{"compound": "copper molybdate-III", "space_group": "P-1, No. 2", "system": "-3% biaxial strain in the (010) plane", "observed": "unstrained CuMoO4 (P-1): volume = 11.13 Å³/atom (diffraction)", "method": "HSE12", "remark": "not the ground state", "cell volume per atom [Å³ per atom]": 11}
{"compound": "tetragonal ZrSc2Al", "space_group": "P4/mmm, No. 123", "method": "SOGGA", "cell volume per atom [Å³ per atom]": 21}
{"compound": "tetragonal ordered CdSi0.5Ge0.5P2", "space_group": "I-4, No. 82", "method": "DFT (PBEsol)", "cell volume per atom [Å³ per atom]": 22}
{"compound": "trigonal In3PtPd2", "space_group": "P-3m1, No. 164", "method": "r2SCAN+rVV10", "cell volume per atom [Å³ per atom]": 17}
{"compound": "cubic Pb3Al", "space_group": "Pm-3m, No. 221", "method": "PET-OMAD-S (machine-learned potential)", "cell volume per atom [Å³ per atom]": 28}
{"compound": "orthorhombic Al4N3As", "space_group": "Pmm2, No. 25", "method": "PBEsol+D3(BJ)", "cell volume per atom [Å³ per atom]": 12}
{"compound": "cubic HfCa6O8", "space_group": "Fm-3m, No. 225", "method": "revPBE0+SOC", "cell volume per atom [Å³ per atom]": 15}
{"compound": "Ti3Rh2Ag", "space_group": "P4/mmm", "method": "TM", "remark": "doubtful", "cell volume per atom [Å³ per atom]": 15}
{"compound": "tetragonal B2NP", "space_group": "P-4m2, No. 115", "system": "-1% biaxial strain in the (001) plane", "method": "DFT (PBEsol)", "cell volume per atom [Å³ per atom]": 8}
{"compound": "monoclinic KBrF2", "space_group": "C2/m, No. 12", "method": "r2SCAN meta-GGA", "cell volume per atom [Å³ per atom]": 22}
{"compound": "tetragonal ordered HgSe0.2Te0.8", "space_group": "I-4, No. 82", "method": "r2SCAN meta-GGA", "cell volume per atom [Å³ per atom]": 34}
{"compound": "rhombohedral RhLuF6", "space_group": "R-3, No. 148", "method": "BLYP", "cell volume per atom [Å³ per atom]": 15}
{"compound": "AlSiCN", "space_group": "P3m1", "system": "at 2 GPa", "method": "DFT-LDA", "cell volume per atom [Å³ per atom]": 10}
{"compound": "cubic antiperovskite Ca3GeO", "space_group": "Pm-3m, No. 221", "observed": "volume = 21.14 Å³/atom (diffraction)", "method": "DFT (PBEsol)", "cell volume per atom [Å³ per atom]": 20}
{"compound": "monoclinic Al2Se3 (aluminum selenide)", "space_group": "Cc, No. 9", "system": "+2% biaxial strain in the (001) plane", "observed": "unstrained Al2Se3 (Cc): volume = 24.63 Å³/atom (diffraction)", "method": "r2SCAN+rVV10", "cell volume per atom [Å³ per atom]": 26}
{"compound": "hexagonal In2Pt3Sr", "space_group": "P6/mmm, No. 191", "method": "DFT-LDA", "cell volume per atom [Å³ per atom]": 20}
{"compound": "InAl3Se4", "space_group": "P63mc", "system": "at 3 GPa", "method": "HSE06+D3(BJ)", "cell volume per atom [Å³ per atom]": 23}
{"compound": "tetragonal ordered Sn0.8Ge0.2", "space_group": "I4/m, No. 87", "method": "WC", "cell volume per atom [Å³ per atom]": 25}
{"compound": "Ga4C2SSe", "space_group": "I-4", "method": "DFT-LDA", "cell volume per atom [Å³ per atom]": 16}
{"compound": "trigonal VW3Si2C6", "space_group": "P3m1, No. 156", "method": "PET-MAD-S 1.6 (machine-learned potential)", "cell volume per atom [Å³ per atom]": 12}
{"compound": "tetragonal Be2PAt", "space_group": "I-42d, No. 122", "method": "DFT (PBEsol)", "cell volume per atom [Å³ per atom]": 20}
{"compound": "trigonal Y3AsTe2", "space_group": "P-3m1, No. 164", "system": "+1.5% biaxial strain in the (0001) plane", "method": "r2SCAN+SOC", "cell volume per atom [Å³ per atom]": 28}
{"compound": "rhombohedral ordered Hg0.5Zn0.5S0.5Se0.5", "space_group": "R3m, No. 160", "method": "DFT (PBEsol)", "cell volume per atom [Å³ per atom]": 24}
{"compound": "SrCu2In2", "space_group": "I4/mmm", "method": "DFT (PBEsol)", "cell volume per atom [Å³ per atom]": 21}
{"compound": "rhombohedral Au2Pt3", "space_group": "R-3m, No. 166", "method": "DFT (PBEsol)", "cell volume per atom [Å³ per atom]": 16}
{"compound": "face-centered cubic iridium", "observed": "volume = 14.15 Å³/atom (diffraction)", "method": "TM", "cell volume per atom [Å³ per atom]": 14}
{"compound": "tetragonal ordered Cd0.2Zn0.8O", "space_group": "I-4m2, No. 119", "method": "HSE06 hybrid DFT", "cell volume per atom [Å³ per atom]": 13}
{"compound": "orthorhombic AlPtLa2", "space_group": "Amm2, No. 38", "method": "BEEF-vdW", "cell volume per atom [Å³ per atom]": 27}
{"compound": "tetragonal ordered Ga0.5Al0.5N", "space_group": "P4/mmm, No. 123", "system": "+1% biaxial strain in the (100) plane", "method": "PET-MAD-S 1.6 (machine-learned potential)", "cell volume per atom [Å³ per atom]": 9}
{"compound": "tetragonal ZnBeGe2As4", "space_group": "I-4, No. 82", "method": "DFT (PBEsol)", "cell volume per atom [Å³ per atom]": 21}
{"compound": "rhombohedral Si4GePd3", "space_group": "R3, No. 146", "method": "r2SCAN meta-GGA", "cell volume per atom [Å³ per atom]": 15}
{"compound": "tetragonal AlCu2BSe4", "space_group": "I-4, No. 82", "system": "-1.5% uniaxial strain along [001]", "method": "HSEsol", "cell volume per atom [Å³ per atom]": 19}